{"formula": "4Hb-tantalum disulfide", "case": "+0.5% (0001) biaxial strain", "experimental value": "unstrained TaS2 (Fmm2): volume 35.06 Å³/atom (diffraction)", "xc": "optB88-vdW", "volume [Å³ per atom]": 19.6}